Q: What does PBEsol give for tetragonal KCuMnS2 (I-4m2, no. 119)?
A: The formation energy is -0.72 eV/atom.

Task: estimate the optB86b-vdW result for tetragonal SrZnOsO4 (I4mm, no. 107) (remark: doubtful: it includes the strain energy of another functional's geometry).
Answer: formation energy -1.52 eV/atom

Task: estimate the PBE result for c-boron phosphide.
Answer: mean electronic relative permittivity 9.191
When it is measured, the electronic permittivity is 8.2 (zinc-blende).

Q: What does PBEsol give for zinc-blende iron(II) oxide (F-43m, no. 216) (keeping the ZnO lattice)?
A: The density of states within about 0.2 eV of the Fermi level is 0.933 states/eV per atom, the mean Fermi velocity is 1.628 10⁵ m/s, the spin polarisation near the Fermi level is -93.99 %, the shear modulus (Hill average) is 8.41 GPa, the Young's modulus (Hill average) is 24.79 GPa and the elastic constant C11 is 178.8 GPa.
In experiments on FeO (cubic, Fm-3m), the shear modulus is 46.8 GPa (single crystal, isotropic average from single-crystal constants, nonstoichiometric wüstite, zero-pressure value of linear fit, GHz ultrasonic interferometry).

Q: What does PBEsol give for SrNiOTe (Cmcm) (at 4 GPa)?
A: The longest distance from Sr to its first shell of neighbours is 2.507 Å and the change in volume is -6.918 %.

Q: What does LDA give for a sheet of HfVS4 (+0.8% uniaxial strain in its plane, at right angles to a shortest lattice vector)?
A: The magnetic moment is 0.15 μB/atom.

Q: What does MACE-MPA-0 (machine-learned potential) give for TiSiC2 (P63mc)?
A: The elastic constant C44 is 62.99 GPa.

Task: estimate the WC result for MoPd2Co3Si3 (Amm2) (remark: doubtful: it includes the strain energy of another functional's geometry).
Answer: formation energy -0.50 eV/atom

Q: What does PBEsol give for trigonal ScBN2 (P3m1, no. 156)?
A: The lowest optical phonon at the zone centre (negative if imaginary) is 168.5 cm⁻¹ and the mean electronic relative permittivity is 7.728.

Q: What does HSE06@PBE give for MgZnO2 (P3m1)?
A: The calculated band gap is 3.46 eV.
As measured, MgZnO2 (alloy, P63mc) has a band gap of 4.5 eV (film).

Q: What does RPBE give for tetragonal K2ClBr (P4/mmm, no. 123) (at a pressure of 3 GPa)?
A: The hole mass (harmonic mean over directions) is 1.465 m_e.

Task: estimate the PBE+D3(BJ) result for rhombohedral In5P2As3 (R3m, no. 160) ((11-20) in-plane biaxial strain of +1.5%).
Answer: calculated band gap 0.00 eV
As measured, In5P2As3 (alloy, F-43m) has a band gap of 0.79 eV (film, 77 K, photoluminescence).